Computed values

| crystal | space group | system | experiment | method | volume per atom [Å³/atom] |
|---|---|---|---|---|---|
| ordered Rb2S0.5Se0.5 | P4/mmm | +0.5% (001) biaxial strain | - | r2SCAN meta-GGA | 41 |
| RuRh2Zn | Cmmm | - | - | DFT (PBEsol) | 13 |
| KAuTe | F-43m | - | KAuTe (P63/mmc): volume = 30.36 Å³/atom (diffraction) | PET-MAD-S 1.6 (machine-learned potential) | 30 |
| CaMg2PdPt | Cmcm | - | - | HSEsol | 20 |
| GaMoO4F | P4/nmm | - | - | SevenNet-0 (machine-learned potential) | 14 |
| BNbO4 | F-43m | +2% (001) biaxial strain | unstrained BNbO4 (I41/amd): volume = 8.81 Å³/atom (diffraction) | r²SCAN+D3(BJ) | 18 |
| Al2GeS | I-42d | - | - | PET-OMAD-S (machine-learned potential) | 22 |
| V2CGe | P63/mmc | - | - | PET-OMat-S (machine-learned potential) | 12 |
| Ti2NbSi2 | P4/mbm | -3% axial strain in the [110] direction | - | DFT (PBEsol) | 15 |
| Ag3CuAl2 | P3m1 | - | - | EAM (force field) | 16 |
| SrRhGe3 | I4mm | at a pressure of 5 GPa | - | vdW-DF-cx | 19 |
| hexagonal lanthanum oxide | - | -1.5% axial strain in the [1-100] direction | unstrained La2O3 (Ia-3): volume = 18.62 Å³/atom (diffraction) | DFT-LDA | 16 |
| MgGeN2 (magnesium germanium nitride) | I-42d | at a pressure of 3 GPa | - | r2SCAN meta-GGA | 12 |
| TlMgRhI6 | P312 | - | - | r²SCAN-L | 39 |
| NaInSTe | Cc | - | - | r²SCAN+SOC | 32 |
| VCoSi | F-43m | +0.8% (001) biaxial strain | unstrained VCoSi (Pnma): volume = 12.23 Å³/atom (293 K, diffraction) | MS2 | 13 |